First-principles data

CuBiZrS₄ (space group Imma, No. 74), 2 GPa by r2SCAN-L => calculated smallest direct gap 0.507 eV
Sr2AlO3H (space group I4mm) by HSE06 => calculated smallest direct gap 5.945 eV
KAgSe (space group P6₃/mmc, No. 194) by r2SCAN+D3(BJ) => calculated smallest direct gap 0.492 eV
Hf₃SnO₈ (space group Immm, No. 71) by HSE06 => calculated smallest direct gap 4.441 eV
BeZn₃S₄ (space group I4̄2m, No. 121) by HSE06 => calculated smallest direct gap 3.920 eV
Ga₂GeS (space group I4̄2d, No. 122) by DD-r2SCANH => calculated smallest direct gap 1.617 eV
Ba₂SeH₂ (space group I4/mmm, No. 139) by HISS => calculated smallest direct gap 3.300 eV, shear modulus (Hill average) 18.89 GPa, Young's modulus (Hill average) 48.55 GPa, elastic constant C11 83.81 GPa, elastic constant C12 12.04 GPa, elastic constant C13 20.53 GPa
wurtzite aluminum nitride (space group P6₃mc, No. 186), [0001] axis strained uniaxially by -0.5% by r2SCAN => calculated smallest direct gap 4.873 eV [expt.: unstrained AlN (adamantine, P63mc): band gap 6.2 eV (300 K)]
silver aluminum telluride (space group P4̄m2, No. 115) by HSE06 => calculated smallest direct gap 1.434 eV [expt.: AgAlTe2 (chalcopyrite, I-42d): band gap 2.27 eV (300 K)]
titanium dioxide-II (space group Pbcn, No. 60), [010] axis strained uniaxially by +2.4% by HISS => calculated smallest direct gap 4.950 eV [expt.: unstrained TiO2 (anatase, I41/amd): smallest direct gap 3.98 eV (experiment quoted from earlier work)]
B₃As₂Sb (space group P3m1, No. 156), -2.25% (101̄0) biaxial strain by evGW0@r2SCAN => calculated smallest direct gap 2.272 eV
Sr2BeN2 (space group I4/mmm) by DD-RSH-CAM => calculated smallest direct gap 2.358 eV
ordered Sn₀.₂₅Ge₀.₇₅Se₀.₂₅Te₀.₇₅ (space group R3m, No. 160) by PBE0-1/3 => calculated smallest direct gap 1.288 eV
ordered Cu₂Sn₀.₅Ge₀.₅S₃ (space group Cm, No. 8), +1% (100) biaxial strain by HSEsol => calculated smallest direct gap 0.524 eV
SrCd3S4 (space group P4/mmm) by LC-ωPBE => calculated smallest direct gap 6.778 eV
zinc-blende CdS (space group F-43m), +1% uniaxial strain along [110] by SOGGA11-X => calculated smallest direct gap 3.843 eV [expt.: unstrained CdS (sphalerite, F-43m): band gap 2.42 eV (298 K)]
ordered Mg₀.₅Cd₀.₅Se (space group R3m, No. 160), [0001] axis strained uniaxially by -3.6% by B3LYP => calculated smallest direct gap 2.594 eV
K2HgSe (space group Fm-3m) by HSE06 => calculated smallest direct gap 2.434 eV
Zn2Pb3Te5 (space group I-4m2), on the lattice of Zn2Hg3Te5 by B3PW91 (remark: doubtful) => calculated smallest direct gap 0.857 eV
K₂GaScO₄ (space group P2/m, No. 10) by DD-PBE0 => calculated smallest direct gap 5.962 eV
wurtzite ZnTe (space group P63mc), +1.12% shear strain between [1-100] and [11-20] by M08-SO => calculated smallest direct gap 3.685 eV [expt.: ZnTe (P63mc): band gap 2.3 eV (nanostructure, micro-photoluminescence of single nanowires at room temperature)]
Ca3Al2Te6 (space group R3) by LDA => calculated smallest direct gap 0.994 eV
LaScIn₂O₆ (space group R3̄, No. 148), [112̄0] axis strained uniaxially by -0.8% by PBEsol0 => calculated smallest direct gap 5.165 eV
MgSe (space group P3m1) by HSE06 => calculated smallest direct gap 3.630 eV [expt.: MgSe (zinc blende, F-43m): band gap 4.05 eV (300 K)]
CdSnS₃ (space group R3̄, No. 148), at the lattice parameters of ZnSnS₃ by r2SCAN+SOC => calculated smallest direct gap 1.337 eV
LaCO₃F (space group P6̄2m, No. 189), sheared by +1.2% between the [0001] and [112̄0] axes by HISS+SOC => calculated smallest direct gap 8.136 eV
ScAgTe₂ (space group P3̄m1, No. 164) by LDA (remark: doubtful: the gap is so narrow that the bands may be crossed or inverted) => calculated smallest direct gap 0.713 eV
ZrSi3C4 (space group P-4m2) by SCAN => calculated smallest direct gap 1.136 eV
alpha-boron, +2.4% (0001) biaxial strain by PBEsol => calculated smallest direct gap 2.143 eV [expt.: B (amorphous): smallest direct gap 2.08 eV (298 K, onset of direct absorption, tentative assignment, 0.37 um film, optical absorption)]
Rb4KH5 (space group R-3m) by PBEsol => calculated smallest direct gap 2.762 eV
Hf₂PbGeO₈ (space group Cmm2, No. 35) by mBJ => calculated smallest direct gap 2.524 eV
CaSnO3 (space group Imma) by evGW0@r2SCAN => calculated smallest direct gap 4.755 eV